PBE predicts that Cs2O6IBr (#8) (remark: doubtful: it includes the strain energy of another functional's geometry) has an enthalpy of formation of -0.69 eV/atom.

PBEsol predicts that an isolated sheet of GaInSSe (biaxial strain ε∥ = -1%) has an elastic strain energy of 2.045 meV/atom and a mean normal membrane stress (tension positive) of -0.906 N/m.

PBEsol predicts that cubic double perovskite WZnSr2O6 (under 2 GPa) has a volume of 12.3 Å3/atom. As measured, WZnSr2O6 (Fm-3m) at ambient pressure has a volume of 12.59 Å³/atom (diffraction).

PET-OMat-S (machine-learned potential) predicts that GeSi2O6 (C222) (+0.8% uniaxial strain along [001]) has a volume of 14.9 Å3/atom.

SevenNet-l3i5 (machine-learned potential) gives Ni2P (#225) a volume of 12.1 Å3/atom. As measured, Ni2P (P-62m) has a volume of 11.17 Å³/atom (diffraction).

PBEsol gives WNbCN (#25) an enthalpy of formation of -0.75 eV/atom.

PBEsol gives ReSc2O5 (#85) a mass density of 6.802 g/cm3, a mean nearest-neighbor separation of 1.977 Å, a cell parameter a of 8.120 Å, a unit-cell edge length c of 5.274 Å and an avg. NN distance at the Sc site (8 neighbors) of 2.267 Å.

PBEsol gives AlScO3 (#155) a volume of 10.1 Å3/atom. Measurements on AlScO3 (Pnma) find a volume of 9.30 Å³/atom (283 K, diffraction).

PBE predicts that ScYO3 (P3m1) has a calculated electronic band gap of 3.77 eV. Experiment gives ScYO3 (phase not stated) a band gap of 5.8 eV (film, co-sputtered on Ge).

r²SCAN predicts that Mo5W2 (#12) (under 2.5 GPa) has a cell parameter a of 9.470 Å, a lattice constant b of 4.449 Å, a unit-cell edge length c of 5.223 Å, a mass density of 12.85 g/cm3, a mean nearest-neighbor separation of 2.724 Å and a shortest W–X distance (X in the first shell) of 2.725 Å.

GW (G0W0@PBEsol) gives Al2GaP3 (#119) (+2% (100) biaxial strain, out-of-plane dimension fixed) a calculated minimum vertical band gap of 2.529 eV.

PBE predicts that Cr10BSi6 (#162) has an enthalpy of formation of -0.33 eV/atom.

MACE-MPA-0 (machine-learned potential) predicts that cassiterite (SnO2) (-3% strain applied along the [001] axis) (remark: without LO-TO splitting) has a highest phonon wavenumber at q = 0 (without LO–TO splitting) of 713 cm⁻¹. Experiment gives unstrained SnO2 (P42/mnm) a highest zone-centre phonon of 781 cm⁻¹ (Raman).

PBEsol gives Ta2O5 (#139) (under 10 GPa) a change in cell volume of -6.123 %.

PBE+D3(BJ) gives Sb2Se2Te (R-3m) (-1% biaxial strain in the (0001) plane) a minimum optical phonon frequency ω_min at the Γ point (imaginary modes negative) of 58.53 cm⁻¹.

GFN1-xTB (tight binding) predicts that SnGe9 (#44) ((100)-plane biaxial strain: -1%) has a calculated electronic band gap of 0.00 eV. When Ge0.9Sn0.1 (alloy, Fd-3m) is measured, the smallest direct gap is 0.53 eV (film, 59 nm, 82 K, photovoltage spectroscopy).